Within rVV10, an Al-for-In substitution in Ge2BiInTe5 [#156] (1 out of 4) is found to have a mean density of states in a window of roughly ±0.4 eV centred on E_F of 0.303 states/eV per atom.

Within rVV10, a Nb-for-Hf substitution (site 5 of 5) in Hf5Se7Te3 [#156] (1 out of 15) is found to have a length of lattice vector a of 3.825 Å, a c of 32.05 Å, an average distance from the impurity site to the 6 nearest atoms of 2.770 Å and a relative change in mean atomic volume of -0.994 %.

The (010) surface of Tl4InI5 [#71] (thickness t = 3.4 Å) was studied in r²SCAN+rVV10, where its VBM depth below vacuum equals 5.19 eV.

Within vdW-DF2, Ga2S3 [I41md] is found to have an atomic volume of 26.6 Å³ per atom. Experimentally, Ga2S3 (Cc) has a volume of 21.34 Å³/atom (294 K, diffraction).

Within rev-vdW-DF2, a Ga-for-Zn substitution (3-fold site) in Ca3RhZn3 [#2] (1 out of 12) is found to have a mean density of states in a window of roughly ±0.4 eV centred on E_F of 0.610 states/eV per atom.

Within PBEsol+DMFT, the (110) surface of CoPt4Pd [#123] (thickness t = 3.8 Å) is found to have a calculated E_gap of 0.00 eV.

A Pd-for-Ni substitution (site 1 of 3) in Ni3Fe [#129] (Pd doping level: 16.7%) was studied in PBEsol+DMFT, where its largest lasting magnetic moment of any d shell in the paramagnetic regime equals 2.184 μB and its largest unscreened (instantaneous) d-shell local moment equals 2.600 μB.

Within BEEF-vdW, the (110) surface of SrAuBi [#216] (thickness t = 7.5 Å) is found to have a CBM depth below vacuum of 3.75 eV.

Within r²SCAN, an As-for-S substitution in UOS [#129] (1 out of 8) (remark: doubtful: it includes the strain energy of another functional's geometry) is found to have a substitution energy of 2.43 eV.

Within r²SCAN, the (10-10) surface of Ta2Ni3Zn [#194] (thickness t = 8.4 Å) is found to have a surface energy per unit area of 2.77 J/m².

Nb4Pt [#69] was studied in r²SCAN, where its mean density of states in a window of roughly ±0.4 eV centred on E_F equals 0.971 states/eV per atom.

Within GGA-PBEsol, Sc6Ru3Ir2 [Immm] is found to have a mean density of states in a window of roughly ±0.4 eV centred on E_F of 0.569 states/eV per atom, a VRH shear modulus G of 50.17 GPa, a VRH-averaged elastic modulus E of 134.2 GPa, a frequency of the highest optical mode at Γ in the computed cell of 296.1 cm⁻¹, a mixing energy relative to Sc6Ir5 and Sc6Ru5 in the Immm structure of 2.172 meV per atom and a VRH Poisson's ratio of 0.338.

The neutral Cr vacancy (14-fold site) in Ta13Cr3 [#38] (calculated in a cell of 32 atoms) was studied in MVS, where its mean density of states in a window of roughly ±0.4 eV centred on E_F equals 1.073 states/eV per atom.

The (11-20) surface of dhcp FeH [#194] (thickness t = 5.2 Å) was studied in MACE-MPA-0 (machine-learned potential), where its surface energy per unit area equals 1.98 J/m².

The (110) surface of Pt4NiAu [#123] (thickness t = 7.8 Å) was studied in HSEsol, where its work function equals 5.45 eV.

Within AM05, Sn6Te2Se3 [#5] (remark: doubtful: it includes the strain energy of another functional's geometry) is found to have an E_form of -0.24 eV/atom.

A neutral Ge vacancy (site 1 of 2) in TiGe3O8 [P2/m] (48-atom cell) was studied in HLE17 (remark: doubtful: the moment doesn't fit the electron count, so bands are partly filled on this k-mesh), where its total spin moment m_s of the cell equals 3.889 μB and its maximum local spin moment equals 0.748 μB.

A (100) thin film of LaVO3 (around 8 angstroms thick, outermost oxygen swapped out for selenium) was studied in r²SCAN, where its CBM depth below vacuum equals 5.34 eV.

A Co-for-Mo substitution in CuMoO4-III [#2] (1 out of 4) was studied in r²SCAN (remark: not the ground state), where its total spin moment m_s of the cell equals 5 μB and its maximum local spin moment equals 1.244 μB.

CrCuAl2 [P4/mmm] was studied in LDA, where its mean density of states in a window of roughly ±0.4 eV centred on E_F equals 0.608 states/eV per atom, its degree of spin polarisation around E_F equals 8.20 % and its maximum local spin moment equals 1.087 μB.

A S-for-O substitution (next to 2 Ta) in NaBa3Ta2O9 [#164] (1 out of 18) was studied in OFR2 (remark: doubtful: it includes the strain energy of another functional's geometry), where its substitution energy equals 2.62 eV.

A neutral Pt interstitial in Mg3Pt3Al2 [#193] (32-atom supercell, referenced to the pure elements) was studied in GGA-PBEsol, where its E_form equals 0.27 eV.

Within r²SCAN, neutral B at an interstitial site in LaFeSi2 [#11] (calculated in a cell of 32 atoms) is found to have a mean density of states in a window of roughly ±0.4 eV centred on E_F of 0.489 states/eV per atom.

Hf3ZrPd4Cu4In4 [#215] was studied in PET-MAD-S 1.6 (machine-learned potential), where its v_t (polycrystal) equals 2.140 km/s and its Debye temperature from elastic constants equals 278.3 K.

Within r²SCAN, the neutral O vacancy (5-fold site) in Ca6InO8 [#225] (calculated in a cell of 30 atoms) is found to have a mean density of states in a window of roughly ±0.4 eV centred on E_F of 0.000 states/eV per atom.

Within vdW-DF-cx, a Ga-for-Zn substitution (site 2 of 3) in Sr2Zn4InAl3 [#21] (1 out of 12) is found to have a mean density of states in a window of roughly ±0.4 eV centred on E_F of 0.353 states/eV per atom.

The (11-20) surface of FrCrSe2 [#166] (thickness t = 3.9 Å) was studied in r²SCAN+SOC, where its surface energy per unit area equals 0.19 J/m².

The (10-10) surface of Hf6GaBi2 [#189] (thickness t = 13.1 Å) was studied in LDA (remark: doubtful: it includes the strain energy of another functional's geometry), where its surface energy per unit area equals 1.58 J/m².

A Zn-for-Ga substitution in CrPt6Ga [#123] (1 out of 4) was studied in r²SCAN, where its substitution energy equals 0.20 eV.

Hf2ZrTiPd4Ge8 [I4mm] was studied in SevenNet-0 (machine-learned potential), where its E_form equals -0.60 eV/atom.

Within LDA, the (10-10) surface of Mg3PtAl3Ge2 [#189] (thickness t = 17.5 Å) is found to have a work function of 4.08 eV.

Within TM, Sc3RhIn3Sn2 [#189] is found to have a mean density of states in a window of roughly ±0.2 eV centred on E_F of 0.359 states/eV per atom.